CdLa3O [Pm-3m, no. 221] / PET-MAD-S 1.6 (machine-learned potential) / frequency of the lowest Γ-point optical mode (negative values denote imaginary frequencies): 58.38 cm⁻¹
monoclinic Cu2SiS3 [Cc], +1.5% biaxial strain in the (001) plane / B3LYP / calculated electronic band gap: 2.79 eV [experiment: unstrained Cu2SiS3 (Cc): band gap 2.56 eV (powder)]
C3GeSi2 [Cm, no. 8], +2% biaxial strain parallel to (001) / vdW-DF2 / V/N: 12.4 A^3/atom
ordered Mg0.5Hg0.5GeAs2 [I-4, no. 82], -2.4% [001] uniaxial strain / DFT (PBEsol) (remark: without LO-TO splitting) / maximum zone-center phonon frequency (no LO-TO splitting): 293 cm⁻¹
BaCaCdPd [R3m, no. 160] / MACE-MPA-0 (machine-learned potential) / K0: 22 GPa
AgRuW2 [Cmmm, no. 65] / optB88-vdW / formation energy per atom: 0.42 eV/atom
kesterite Cu2Se4SnZn [I-4, no. 82], +3% shear deformation between [110] and [001] / r2SCAN meta-GGA (remark: doubtful: the gap is so narrow that the bands may be crossed or inverted) / calculated electronic band gap: 0.05 eV [experiment: unstrained Cu2Se4SnZn (I-4): band gap 0.96 eV (300 K, direct, optical absorption)]
CdKRbSe4Zn2 [Cm, no. 8] / r2SCAN+D4 / ⟨ε∞⟩: 5.055 / static refractive index n(0) averaged over directions: 2.248
BiBrSSr4Te [I-4m2, no. 119] / DFT (PBEsol) / V/N: 33.5 A^3/atom
AuPSe2 [Pm] / optB88-vdW / electronic density of states near the Fermi level (within about 0.4 eV): 0.190 states/eV per atom
Au4LaSb [F-43m, no. 216] / AM05 / V/N: 21.0 A^3/atom
Se5Te [C2, no. 5] / DFT (PBEsol) (remark: doubtful: the gap is so narrow that the bands may be inverted) / me*: 0.07 m0